Simulation summary

Within PET-OMat-S (machine-learned potential), cubic Al1 Cu2 Ta1 (Fm-3m, no. 225) is found to have a formation enthalpy of -0.02 eV per atom.

Within DFT (LDA), rhombohedral ordered PtSi0.75Ge0.25 (R3m, no. 160) is found to have a formation enthalpy of -0.53 eV per atom.

Within rVV10, monoclinic Pb2 S3 Tl2 (C2/m, no. 12) is found to have a formation enthalpy of -0.55 eV per atom.

Ba2CaNbS6 (C2/m) was studied in DFT-r2SCAN, where its formation enthalpy equals -1.77 eV per atom.

monoclinic F1 O2 Pb1 Sc1 (P2_1/m, no. 11) was studied in DFT-PBEsol, where its formation enthalpy equals -2.70 eV per atom.

Within DFT (LDA), tetragonal ordered AlAs0.5Sb0.5 (P-4m2, no. 115) is found to have a formation enthalpy of -0.28 eV per atom.

trigonal Ba1 Bi2 La1 Ni2 (P-3m1, no. 164) was studied in DFT-PBEsol, where its formation enthalpy equals -0.55 eV per atom.

Within mBEEF, cubic Au1 Pt1 Y2 (Fm-3m, no. 225) is found to have a formation enthalpy of -1.17 eV per atom.

Within DFT-PBEsol, Pb2Hg2Se3Te (P3m1) is found to have a formation enthalpy of -0.20 eV per atom.

monoclinic Ru1 Ta1 W2 (C2/m, no. 12) was studied in MS0, where its formation enthalpy equals -0.03 eV per atom.

Within DFT-r2SCAN, CaZnGa2 (Cmcm) is found to have a formation enthalpy of -0.41 eV per atom.

Within DFT-HSE06, tetragonal Ni6 Sn1 Ta1 (P4/mmm, no. 123) (remark: doubtful: it includes the strain energy of another functional's geometry) is found to have a formation enthalpy of -0.24 eV per atom.

Li2In2STe3 (C2) was studied in MACE-MPA-0 (machine-learned potential), where its formation enthalpy equals -0.72 eV per atom.

rhombohedral Pb1 Se1 Sn4 Te4 (R3m, no. 160) was studied in DFT-HSE06, where its formation enthalpy equals -0.33 eV per atom.

orthorhombic Cd2 Mg1 S5 Zn2 (Imm2, no. 44) was studied in DFT-PBEsol, where its formation enthalpy equals -0.86 eV per atom.

Within MS1, tetragonal Ag2 Cl1 H1 O1 (P4mm, no. 99) (remark: doubtful: it includes the strain energy of another functional's geometry) is found to have a formation enthalpy of -0.37 eV per atom.

Lu2AuCuGe2 (P3m1) was studied in DFT-r2SCAN, where its formation enthalpy equals -0.76 eV per atom.

monoclinic As3 Hf1 Hg1 La1 (P2_1/m, no. 11) was studied in MACE-MPA-0 (machine-learned potential), where its formation enthalpy equals -0.79 eV per atom.

Within DFT (LDA), rhombohedral Cd1 Mg1 Te3 Zn1 (R3m, no. 160) (remark: doubtful: it includes the strain energy of another functional's geometry) is found to have a formation enthalpy of -0.49 eV per atom.

Within DFT-r2SCAN, BaYbB2O6 (R-3) is found to have a formation enthalpy of -2.78 eV per atom.

tetragonal Ge1 Pd2 (P4/nmm, no. 129) was studied in DFT (LDA), where its formation enthalpy equals -0.52 eV per atom.

Ca3NbN3 (Cmcm) was studied in PET-OMat-S (machine-learned potential), where its formation enthalpy equals -1.04 eV per atom.

Pb3Si11 (I-4m2) was studied in SOGGA (remark: doubtful: it includes the strain energy of another functional's geometry), where its formation enthalpy equals 0.27 eV per atom.

cubic Ti1 W1 Zn4 (F-43m, no. 216) was studied in MACE-MPA-0 (machine-learned potential), where its formation enthalpy equals -0.02 eV per atom.

tetragonal Hf1 S4 Sr2 (I4/mmm, no. 139) was studied in DFT-PBEsol, where its formation enthalpy equals -1.88 eV per atom.

Within AM05, tetragonal Ca1 Cd1 Si1 (P4/nmm, no. 129) (remark: doubtful: it includes the strain energy of another functional's geometry) is found to have a formation enthalpy of -0.33 eV per atom.

trigonal Cs2 S3 Te1 Y2 (P3m1, no. 156) was studied in DFT-r2SCAN, where its formation enthalpy equals -2.02 eV per atom.

rhombohedral In2 O3 (R3m, no. 160) was studied in MACE-MPA-0 (machine-learned potential), where its formation enthalpy equals -1.65 eV per atom. Measurements on In2 O3 (Ia-3) find a formation enthalpy of -925.8 kJ/mol (298 K, Kubaschewski thermochemical tables).

Within SevenNet-0+D3(BJ) (machine-learned potential), rhombohedral C1 Cl6 Ga4 O1 (R3m, no. 160) is found to have a formation enthalpy of -0.84 eV per atom.

Within vdW-DF2, Hf2ZrAlC4 (Pmmm) is found to have a formation enthalpy of -0.56 eV per atom.

Within PET-OMAD-S (machine-learned potential), NaZnAs (P63/mmc) is found to have a formation enthalpy of -0.38 eV per atom.

tetragonal Cu1 Hf1 Ni1 Si2 (I-4m2, no. 119) was studied in AM05, where its formation enthalpy equals -0.69 eV per atom.